First-principles data

DFT (PBE) gives cadmium zinc gallium oxide (CdZnGa₄O₈) (space group C2/m, No. 12) (biaxial ε∥ = -0.5%, (001) plane) a lattice constant a of 10.36 Å, a lattice constant b of 6.120 Å, a lattice constant c of 6.001 Å, a density of 6.152 g/cm³, a mean distance to the nearest neighbour of 1.957 Å and a shortest distance from Zn to its first shell of neighbours of 2.099 Å.

DFT (PBEsol) predicts that tantalum niobium carbide (TaNbC) (space group P3m1, No. 156) has a lattice constant a of 3.101 Å, a lattice constant c of 4.934 Å, a density of 11.55 g/cm³, a mean distance to the nearest neighbour of 2.177 Å, a shortest distance from Ta to its first shell of neighbours of 2.174 Å and a longest distance from Ta to its first shell of neighbours of 2.174 Å.

DFT (PBEsol) gives an ultrathin sheet of ordered GeS₀.₅Se₀.₅ (uniaxial strain εyy = +1%, y in-plane and ⊥ shortest lattice vector) a lattice constant a of 3.827 Å, a mean distance to the nearest neighbour of 2.441 Å, a height between the outermost atoms of 2.484 Å, a shortest distance from S to its first shell of neighbours of 2.367 Å, a longest distance from S to its first shell of neighbours of 2.522 Å and a transverse strain in the plane of -0.406 %.

DFT (PBEsol) gives InGaAsSb (space group P3m1) a lattice constant a of 4.294 Å, a lattice constant c of 7.151 Å, a density of 5.545 g/cm³ and a mean distance to the nearest neighbour of 2.610 Å.

DFT (PBE) gives rutile-type ZnF₂ a lattice constant a of 4.801 Å, a lattice constant c of 3.175 Å, a density of 4.691 g/cm³ and a mean distance to the nearest neighbour of 2.067 Å. Measurements on ZnF2 (P42/mnm) find a = 4.705, c = 3.134 Å (diffraction) and a density of 4.9 g/cm³ (tetragonal).

PBE+U gives barium scandium iron oxide (Ba₃ScFeO₆) (space group R3̄c, No. 167) a lattice constant a of 10.35 Å and a lattice constant c of 11.29 Å.

DFT (PBE) predicts that monoclinic KCrF₃ has a lattice constant a of 8.016 Å, a lattice constant b of 8.751 Å, a lattice constant c of 5.900 Å, a density of 3.239 g/cm³, a mean distance to the nearest neighbour of 2.161 Å and a β of the conventional cell of 132.8 °. When KCrF3 (C2/m) is measured, a = 5.807, b = 5.814, c = 8.587 Å (monoclinic perovskite (I112/m), 10 K, I112/m setting, neutron powder diffraction, on the paper's own axes).

DFT (PBEsol) predicts that SnGe (space group P63mc) (+2.4% uniaxial strain along [0001]) has a lattice constant a of 4.294 Å, a lattice constant c of 7.257 Å, a density of 5.484 g/cm³, a mean distance to the nearest neighbour of 2.650 Å, a shortest distance from Sn to its first shell of neighbours of 2.650 Å and a longest distance from Sn to its first shell of neighbours of 2.692 Å.

rev-vdW-DF2 gives Cr1 S2 Se2 Ta1 (space group P3m1, No. 156) (biaxial ε∥ = +0.75%, (0001) plane) a lattice constant a of 3.289 Å, a lattice constant c of 12.31 Å, a density of 6.550 g/cm³, a mean distance to the nearest neighbour of 2.442 Å, a shortest distance from Cr to its first shell of neighbours of 2.343 Å and a longest distance from Cr to its first shell of neighbours of 2.465 Å.

DFT (PBEsol) predicts that the Co-Cu-Al compound CoCu₂Al (space group Immm, No. 71) (biaxial ε∥ = -0.75%, (001) plane) has a lattice constant a of 2.764 Å, a lattice constant b of 3.962 Å, a lattice constant c of 8.337 Å, a density of 7.748 g/cm³, a mean distance to the nearest neighbour of 2.415 Å and a shortest distance from Cu to its first shell of neighbours of 2.416 Å.

DFT (PBE) gives K2 Rb2 S3 Se3 (space group Cm, No. 8) a lattice constant a of 10.98 Å, a lattice constant b of 7.532 Å, a lattice constant c of 7.805 Å, a density of 2.995 g/cm³, a mean distance to the nearest neighbour of 2.688 Å and a β of the conventional cell of 90.58 °.

DFT (PBE) gives lanthanum tantalum telluride (LaTaTe) (space group P4/nmm, No. 129) (external pressure of 8 GPa) a lattice constant a of 3.913 Å, a lattice constant c of 10.29 Å, a density of 9.432 g/cm³, a mean distance to the nearest neighbour of 2.987 Å, a shortest distance from La to its first shell of neighbours of 3.097 Å and a longest distance from La to its first shell of neighbours of 3.913 Å.

DFT (PBE) predicts that Ge1 N2 O1 Si1 (space group Cm, No. 8) ([010] axis strained uniaxially by +1.5%) has a lattice constant a of 5.659 Å, a lattice constant b of 9.338 Å, a lattice constant c of 5.038 Å, a density of 3.611 g/cm³, a mean distance to the nearest neighbour of 1.734 Å and a shortest distance from Ge to its first shell of neighbours of 1.794 Å.

DFT (r2SCAN) gives lead titanium tin oxide (PbTi₂SnO₆) (space group P4mm, No. 99) (biaxial ε∥ = +0.75%, (110) plane) a lattice constant a of 5.419 Å, a lattice constant c of 4.571 Å, a density of 6.403 g/cm³, a mean distance to the nearest neighbour of 1.969 Å, a shortest distance from Ti to its first shell of neighbours of 1.731 Å and a longest distance from Ti to its first shell of neighbours of 1.731 Å.

DFT (LDA) gives silver gallium vanadium telluride (Ag₂GaVTe₄) (space group I4̄, No. 82) a lattice constant a of 6.150 Å, a lattice constant c of 12.12 Å, a density of 6.135 g/cm³, a mean distance to the nearest neighbour of 2.612 Å, a shortest distance from V to its first shell of neighbours of 2.572 Å and a longest distance from V to its first shell of neighbours of 2.572 Å.

PBE+D3(BJ) predicts that zirconium platinum selenide (ZrPtSe₄) (space group P2/m, No. 10) ([100] axis strained uniaxially by +3%) has a lattice constant a of 6.065 Å, a lattice constant b of 3.741 Å, a lattice constant c of 6.001 Å, a density of 7.354 g/cm³, a mean distance to the nearest neighbour of 2.585 Å and a shortest distance from Zr to its first shell of neighbours of 2.670 Å.